HSE predicts that a nanosheet of hafnium platinum tin sulfide (Hf2PtSnS8) has a calculated band gap Eg of 1.78 eV. HSE gives calcium vanadium nitride (Ca2VN3) (C2/c) (biaxial ε∥ = +2.25%, (001) plane) a calculated minimum direct band gap of 2.844 eV. GGA-PBEsol predicts that rutile germania has a GH of 133.8 GPa, an E_Hill of 338.8 GPa, an elastic constant C11 of 301.7 GPa, an elastic constant C13 of 174.7 GPa, an elastic constant C33 of 554.5 GPa and an elastic constant C44 of 145.3 GPa. In experiments on it, the shear modulus is 150.8 GPa (rutile structure, 298 K, isotropic average), the Young's modulus is 378 GPa (tetragonal, isotropic average), the C11 is 337.2 GPa (single crystal, ultrasonics), the C13 is 187.4 GPa (single crystal, ultrasonics), the C33 is 599.4 GPa (rutile structure, 298 K) and the C44 is 161.5 GPa (rutile structure, 298 K). LAK gives ordered Ge0.25Si0.75O2 (C2) (biaxial ε∥ = -1%, (001) plane) a mh* (harmonic average over directions) of 2.481 m_e.